WPt2 (Immm), +3% equibiaxial strain in (001) / HSE12 / V/N: 16 Å3/atom
NiAs-type IrSb, under uniaxial strain of +3.6% in the [1-100] direction / HSE06 / V/N: 19 Å3/atom
Ti2Rh2Co3Ni (Fmmm) / MACE-MPA-0 (machine-learned potential) / V/N: 13 Å3/atom
PbTl2Se2O8 (R-3m) / r2SCAN / V/N: 16 Å3/atom
LiAgS (F-43m) / SCAN0 / V/N: 17 Å3/atom
BaRhCoP2 (I-4m2) / PBEsol / V/N: 18 Å3/atom
ordered Cd0.875Hg0.125Se (P3m1) / Stillinger-Weber (force field) / V/N: 28 Å3/atom
Al4GeO8 (C2/m) / rigid-ion Morse (force field) / V/N: 10 Å3/atom
VTa4 (R-3m) / PBEsol / V/N: 17 Å3/atom
KAcPH (P4/nmm) / PBEsol / V/N: 22 Å3/atom
Nb3Ir (Pm-3n), +1% equibiaxial strain in (001) / r2SCAN+SOC / V/N: 17 Å3/atom; vs expt.: unstrained Nb3Ir (Pm-3n): volume = 16.89 Å³/atom (diffraction)
BAl3P3As (P3m1) / r2SCAN / V/N: 19 Å3/atom
TaCr2Mn (F-43m) / PBEsol / V/N: 13 Å3/atom
Pd2Si (I4/mmm) / HSE06 / V/N: 15 Å3/atom; vs expt.: Pd2Si (P-62m): volume = 13.94 Å³/atom (diffraction)
K6Au2Se3S (R3) / PET-OMAD-S (machine-learned potential) / V/N: 33 Å3/atom
PbSnO3 (R-3) / PBEsol / V/N: 17 Å3/atom; vs expt.: PbSnO3 (Fd-3m): volume = 15.39 Å³/atom (diffraction)
NbPd (Pmma) / r2SCAN / V/N: 16 Å3/atom
KCuH2 (C2/m) / MS1 / V/N: 16 Å3/atom
Na2HfF6 (P-62m) / r2SCAN+D3(BJ)-ATM / V/N: 11 Å3/atom
HfAuIn (F-43m), +1% equibiaxial strain in (001) / PBEsol / V/N: 22 Å3/atom
YHfCu4 (P4/mmm) / PET-OMAD-S (machine-learned potential) / V/N: 16 Å3/atom
Sc2RuGa (P4/mmm), at 1.5 gigapascals / PET-OMat-S (machine-learned potential) / V/N: 18 Å3/atom
zinc-blende GaN (F-43m), -1% equibiaxial strain in (110) / Stillinger-Weber (force field) / V/N: 11 Å3/atom; vs expt.: unstrained GaN (P63mc): volume = 11.52 Å³/atom (diffraction)
alpha-SnS (Pnma), under uniaxial strain of -0.75% in the [010] direction / LDA (remark: doubtful: it relaxed to a cell whose proportions differ from the given one's by over 8%) / V/N: 23 Å3/atom; vs expt.: unstrained SnS (Pnma): volume = 24.19 Å³/atom (diffraction)
Pt5S3Se5Te2 (P3m1), at 2 GPa / optB88-vdW / V/N: 21 Å3/atom
eta-Ti3N2 (R-3m) / r2SCAN / V/N: 11 Å3/atom
wurtzite AlAs, at 2 gigapascals / r2SCAN / V/N: 22 Å3/atom; vs expt.: AlAs (F-43m) at ambient pressure: volume = 22.67 Å³/atom (diffraction)
SrPtPdZn (R3m) / MACE-MPA-0 (machine-learned potential) / V/N: 22 Å3/atom
SiO2 (P21/c) / PET-OMat-S+D3(BJ) (machine-learned potential) / V/N: 14 Å3/atom; vs expt.: SiO2 (P3121): volume = 12.58 Å³/atom (diffraction)
HgBe4Se4Te (Imm2) / HSE06 / V/N: 20 Å3/atom
Ca2Au3Si (R-3m) / HSE06 / V/N: 20 Å3/atom
2H-ZnS, +2% equibiaxial strain in (10-10) / PET-OMAD-S (machine-learned potential) / V/N: 20 Å3/atom; vs expt.: unstrained ZnS (P63mc): volume = 19.81 Å³/atom (diffraction)